1. InBAl2Sb2AsP (Pm), 2 + 2 superlattice: GGA-PBEsol calculated E_gap 0.0 eV
2. Fe2Pt4CuNi (P4/mmm), 1 + 1 superlattice: EAM (force field) (remark: not the ground state) elastic modulus C44 85.88 GPa, polycrystalline Poisson's ratio ν (Hill average) 0.378, polycrystalline longitudinal elastic wave velocity vl 4.128 km s⁻¹, polycrystalline shear wave velocity 1.827 km s⁻¹, Debye temperature from elastic constants 262.6 K
3. YBiO2Cl2 (Pmm2), 3 + 3 superlattice: LDA average electron effective mass 0.71 mₑ
4. molybdenum ditelluride (MoTe2), sheet, two layers, turned 180°, Te over Te: rev-vdW-DF2 bilayer E_bind per unit area 0.218 J m-2
5. Ga3PAs2 (I-4m2): GGA-PBE calculated density 4.749 g/cm3, mean nearest-neighbour distance 2.443 Å, unit-cell parameter a 4.009 Å, unit-cell edge length c 16.97 Å, average distance from Ga to its 4 nearest neighbors 2.453 Å
6. MnFeC2O6 (R32), 2 + 2 superlattice: WC (remark: not the ground state; doubtful: it includes the strain energy of another functional's geometry) enthalpy of formation -1.2 eV per atom
7. Fe4CoNiPt2 (Pmmm), 1 + 1 superlattice: GGA-PBEsol maximum local spin moment 2.710 Bohr magnetons
8. SnPtSSeTe2 (P3m1), 1 + 1 superlattice: PW91 calculated E_gap 0.0 eV
9. LiAg (P-3m1), 3 + 3 superlattice: GGA-PBEsol density of states within about 0.4 eV of the Fermi energy 0.336 states/eV per atom, direction-averaged ωp 7.170 eV, Drude plasma frequency for light polarized in the basal plane 7.801 eV, c-axis unscreened plasma energy 5.703 eV, ρ × λ (directional average) 9.747 10⁻¹⁶ Ω m², resistivity–mean free path product in the basal plane 8.287 10⁻¹⁶ Ω m²
10. cubic perovskite CsHgF3: GGA-PBE calculated density 6.355 g/cm3, mean nearest-neighbour distance 2.530 Å, unit-cell parameter a 4.673 Å, average distance from Hg to its 6 nearest neighbors 2.336 Å; vs measured: a = 4.57 Å (diffraction)
11. cubic Laves phase ZrFe2: GGA-PBEsol total magnetic moment per atom 1.0 μB/atom; vs measured: saturation moment per atom = 1.153 μB (single crystal, 4.2 K, saturation magnetization)
12. ideal beta-cristobalite GeO2 (Fd-3m): HSE calculated E_gap 4.6 eV; vs measured: GeO2 (rutile, P42/mnm): optical gap = 5.35 eV (direct-allowed transition)
13. GeGaSbTe4, sheet, two layers, turned 180°, Te over Sb: rVV10 unit-cell parameter a 4.162 Å, mean nearest-neighbour distance 2.911 Å, thickness d from the bottommost to the topmost atom 25.14 Å, distance between the centres of the two layers 14.02 Å
14. AgCuAl (I4mm): EAM (force field) volume 16 A^3/atom
15. PtNiSiGe (Pm), 1 + 1 superlattice: LDA density of states within about 0.4 eV of the Fermi energy 0.290 states/eV per atom
16. scandium niobate (ScNbO4) (Cmmm): WC calculated E_gap 2.1 eV; vs measured: ScNbO4 (monoclinic wolframite-type, P2/c): band gap = 4.8 eV (powder, UV-vis diffuse reflectance)
17. half-Heusler LuPtBi: GGA-PBE unit-cell parameter a 6.667 Å, calculated density 12.98 g/cm3, mean nearest-neighbour distance 2.887 Å, average distance from Lu to its 4 nearest neighbors 2.887 Å; vs measured: a = 6.586 Å (295 K, powder X-ray diffraction refinement)
18. V2CP MAX phase: r²SCAN enthalpy of formation -0.8 eV per atom
19. TaNbN2 (P-6m2): GGA-PBE volume 11 A^3/atom
20. GaAlBiSb (P3m1), 1 + 1 superlattice: PET-OMat-S (machine-learned potential) G_Hill 23.44 GPa, VRH Young's modulus 58.91 GPa, elastic modulus C11 73.45 GPa, elastic modulus C12 27.47 GPa, elastic modulus C13 19.00 GPa, elastic modulus C33 85.11 GPa
21. Mg2Pt2TlHgSi2 (P3m1), 1 + 1 superlattice: LAK (remark: doubtful: it includes the strain energy of another functional's geometry) enthalpy of formation -0.2 eV per atom
22. WMoNi6 (P-6m2): EAM (force field) maximum phonon frequency at Γ (simulation cell) 294.0 cm⁻¹
23. Sn2SeS3 (C2): r²SCAN average distance from Se to its 2 nearest neighbors 2.535 Å
24. Pb2CSi (P-4m2): LDA enthalpy of formation 1.1 eV per atom